tetragonal Al₃Cu₂Ir₂ [I4mm]; optB88-vdW; electronic DOS in a window of about ±0.2 eV centered on the Fermi energy: 0.224 states/eV per atom
tetragonal Ir₄MnGe₆ [I-42m]; vdW-DF-cx (remark: not the ground state); net magnetization: 0.42 Bohr magnetons per atom
orthorhombic Ni₂CoMoSi₅ [Imm2], (100)-plane biaxial strain: -2%; PET-OMat-S (machine-learned potential); mean atomic volume: 13.4 Å^3/atom
orthorhombic B₅N₄Sb [Imm2]; TPSS; theoretical bandgap energy: 0.00 eV
rhombohedral InAg₂AuSc₄ [R-3m]; PET-OMAD-S (machine-learned potential) (remark: without LO-TO splitting); highest-frequency Γ mode without LO–TO splitting: 213 cm^-1
LaScPd2InGa [Cm]; r²SCAN; energy relative to the P2/m ordering: 7.077 meV atom⁻¹
B2 CaSe; MS-B86bl; theoretical E_g^dir: 1.264 eV; vs experiment: CaSe (NaCl structure, Fm-3m): smallest direct gap 4.9 eV (2 K, at X)
rutile NbO₂; r²SCAN; electronic DOS in a window of about ±0.2 eV centered on the Fermi energy: 0.476 states/eV per atom
tetragonal MnMgRb₂F₆ [P4/mmm], +1.5% (001) biaxial strain, out-of-plane dimension fixed; PBEsol+U (remark: not the ground state); net magnetization: 0.50 Bohr magnetons per atom
Ba5Sb2OS [P4/mmm]; GGA-PBEsol; c13: 21.51 GPa; c33: 75.14 GPa; c44: 18.15 GPa; isotropic Poisson ratio (VRH): 0.261; isotropic aggregate V_P: 3.642 km s⁻¹; polycrystalline transverse sound velocity: 2.072 km s⁻¹
NiAs-type MgTe [P63/mmc], +0.5% uniaxial strain along [1-100]; HSE; c-axis length: 6.825 Å; ρ: 4.834 g cm⁻³; nearest-neighbor distance averaged over all atoms: 2.963 Å; shortest Mg–X distance (X in the first shell): 2.963 Å; largest Mg–ligand distance in the first coordination shell: 2.972 Å; avg. transverse strain ε_T: -0.141 %; vs experiment: unstrained MgTe (wurtzite, P63mc): density 3.85 g/cm³
cubic Laves phase W₂Hf; GGA-PBEsol; mean atomic volume: 17.9 Å^3/atom; vs experiment: volume 18.16 Å³/atom (diffraction)
rhombohedral InAg₂LiCl₆ [R3]; r²SCAN; mean atomic volume: 22.6 Å^3/atom
triclinic CdAgCuGeSe₂Te₂ [P1], uniaxial strain ∥ [010]: -1%; GGA-PBEsol; E(ε) − E(0): 0.252 meV atom⁻¹; applied uniaxial stress (σ > 0 for tension): -0.294 GPa
tetragonal Ir₂FeNb [P4/mmm]; r²SCAN; net magnetization: 0.63 Bohr magnetons per atom
cubic CoIrScGe [F-43m], pressurized to 5 GPa; GGA-PBEsol; mean atomic volume: 13.6 Å^3/atom
rhombohedral PbB₂ZrO₆ [R-3]; r²SCAN; ΔE_f: -2.74 eV/atom
orthorhombic Sn₂Nb [Fddd], lattice parameters set to WSn₂ values; GGA-PBEsol; B_0: 147 GPa
chalcopyrite-type SnZnP₂, +2% (001) biaxial strain, out-of-plane dimension fixed; B3LYP; theoretical bandgap energy: 1.66 eV; vs experiment: unstrained SnZnP2 (I-42d): band gap 1.66 eV (298 K, direct)
triclinic Au₃InO₆ [P-1]; r²SCAN; Voigt–Reuss–Hill shear modulus: 40.32 GPa; aggregate Young's modulus Y (VRH): 108.5 GPa; isotropic Poisson ratio (VRH): 0.345; isotropic aggregate V_P: 4.193 km s⁻¹; polycrystalline transverse sound velocity: 2.039 km s⁻¹
tetragonal CuGd₂O₄ [I4/mmm]; HSE; theoretical bandgap energy: 0.00 eV; vs experiment: optical gap 1.36 eV
trigonal Al₂AuPd [P-3m1]; MACE-MPA-0 (machine-learned potential); ΔE_f: -0.52 eV/atom
orthorhombic Pd₇Rh₂ [Fmmm]; HSE (remark: doubtful); net magnetization: 0.70 Bohr magnetons per atom
rhombohedral AuPtRh₂Mg₄ [R-3m], (0001)-plane biaxial strain: -1%; GGA-PBEsol; mean atomic volume: 15.0 Å^3/atom